Simulation summary

At the PET-OMat-S (machine-learned potential) level, WRu₃O₈ (space group P2/m) shows a GH of 100.0 GPa and a Hill Young's modulus EH of 263.4 GPa.
At the PET-MAD-S 1.6 (machine-learned potential) level, Pd₄TeSeS₆ (space group P1) shows a GH of 20.15 GPa, a Hill Young's modulus EH of 50.82 GPa, an ω_max(Γ) of the simulation cell of 467.7 cm-1, a ΔE_mix vs. Pc Pd₂SeS₃ and Pc Pd₂TeS₃ of 0.306 meV/atom, a polycrystalline Poisson's ratio ν (Hill average) of 0.261 and a speed of sound (longitudinal, polycrystalline) of 3.425 km/s.
At the MACE-MPA-0 (machine-learned potential) level, cubic ZrN shows a GH of 127.1 GPa, a Hill Young's modulus EH of 326.0 GPa, an elastic constant C11 of 482.7 GPa, an elastic constant C12 of 133.6 GPa, an elastic constant C44 of 102.6 GPa and a polycrystalline Poisson's ratio ν (Hill average) of 0.283. Measurements on it find a shear modulus of 159 GPa (NaCl type), a Young's modulus of 510 GPa (fcc), a C11 of 471 GPa (rock salt), a C12 of 88 GPa (295 K, neutron scattering), a C44 of 138 GPa (rock salt) and a Poisson's ratio of 0.25.
At the PBEsol level, Pb₄SnSe₅ (space group I4/mmm) shows a GH of 30.19 GPa, a Hill Young's modulus EH of 76.27 GPa, an elastic constant C11 of 92.24 GPa, an elastic constant C12 of 57.13 GPa, an elastic constant C13 of 11.30 GPa and an elastic constant C33 of 138.9 GPa.
At the PBEsol level, GaVC₂ (space group P6₃mc) shows a GH of 56.69 GPa, a Hill Young's modulus EH of 153.2 GPa, an elastic constant C11 of 291.0 GPa, an elastic constant C12 of 165.2 GPa and an elastic constant C13 of 116.3 GPa.
According to PET-OMat-S (machine-learned potential), HfWN₂ (space group P6̄m2) has a GH of 190.0 GPa, a Hill Young's modulus EH of 472.2 GPa, an elastic constant C11 of 560.3 GPa, an elastic constant C12 of 146.5 GPa, an elastic constant C13 of 184.9 GPa and an elastic constant C33 of 608.5 GPa.
According to PBEsol, CdHgSeTe (space group R3m) (remark: doubtful) has a GH of 12.86 GPa, a Hill Young's modulus EH of 35.25 GPa, an elastic constant C11 of 65.39 GPa, an elastic constant C12 of 37.93 GPa, an elastic constant C13 of 31.87 GPa and an elastic constant C33 of 74.49 GPa.
According to PET-OMat-S (machine-learned potential), TiTaGe₂Si₂ (space group F222) has a GH of 99.20 GPa and a Hill Young's modulus EH of 241.7 GPa.